DFT results

When Ta$_{4}$Cr (R$\bar{3}$m, rhombohedral) is calculated with DFT (PBEsol) (remark: without LO-TO splitting), the top zone-centre optical mode is 218 cm^-1.

When CaPd2P2 (P4/mmm) is calculated with DFT (PBEsol), the lowest ω$_{opt}$(Γ) (< 0 if imaginary) is 88.99 cm^-1, the phonon-limited basal-plane resistivity at 300 K is 23.31 μΩ cm, the phonon-induced electrical resistivity in the c direction at 300 K is 22.36 μΩ cm, the λ is 0.608 and the conduction-electron mean free path at 300 K is 9.015 nm. Measurements on CaPd2P2 (I4/mmm) find an electron–phonon coupling constant of 0.46 (single crystal, by McMillan's formula).

When MgBe$_{2}$ZnS$_{4}$ (P$\bar{4}$2m, tetragonal) is calculated with PET-OMat-S (machine-learned potential), the compression modulus is 74 GPa.

When Mo$_{4}$Rh$_{3}$Pt (Fmm2, orthorhombic) is calculated with SevenNet-l3i5 (machine-learned potential), the G$_{VRH}$ is 43.25 GPa, the aggregate Young's modulus Y (VRH) is 122.9 GPa, the ν (Hill average) is 0.421, the longitudinal sound velocity v$_{l}$ (polycrystalline) is 5.081 km s⁻¹, the shear sound speed (polycrystalline) is 1.880 km s⁻¹ and the Debye temperature Θ$_{D}$ from the average sound velocity is 257.3 K.

When Hf$_{4}$PdZn (Cmmm, orthorhombic) is calculated with HISS, the electronic DOS in a window of about ±0.2 eV centered on the Fermi energy is 0.287 states/eV per atom.

We ran PET-OMAD-S (machine-learned potential) on InAl$_{5}$As$_{3}$P$_{3}$ (P3m1, trigonal) and found that its G$_{VRH}$ is 35.36 GPa, its aggregate Young's modulus Y (VRH) is 91.08 GPa, its elastic stiffness constant C$_{11}$ is 125.0 GPa, its elastic stiffness constant C$_{12}$ is 48.67 GPa, its elastic stiffness constant C$_{13}$ is 39.50 GPa and its elastic stiffness constant C$_{33}$ is 139.0 GPa.

We ran r2SCAN-L on Cd$_{3}$HgTl$_{4}$Cl$_{4}$ (I$\bar{4}$2m, tetragonal) (+2.4% biaxial strain in the (001) plane, other dimensions held) (remark: doubtful) and found that its electronic DOS in a window of about ±0.4 eV centered on the Fermi energy is 0.094 states/eV per atom.

We ran DFT (PBEsol) on Co2AgAl (P3m1) (+2% uniaxial strain along [1-100], other dimensions held) and found that its magnetic moment per atom is 0.8 Bohr magnetons per atom.

When CaNbSbO6 (Cm) is calculated with DFT (PBEsol), the mean high-frequency relative permittivity is 4.111 and the mean long-wavelength refractive index is 2.027.

When Ni2SeO (Fmmm) is calculated with TM, the electronic DOS in a window of about ±0.4 eV centered on the Fermi energy is 0.747 states/eV per atom.

When In$_{2}$GaAlN$_{4}$ (R3m, rhombohedral) is calculated with SevenNet-l3i5 (machine-learned potential), the E$_{f}$ is -0.4 eV/atom.

We ran DFT (PBEsol) on VRuPtPd (Pmmm, orthorhombic) and found that its volume is 14 A^3/atom.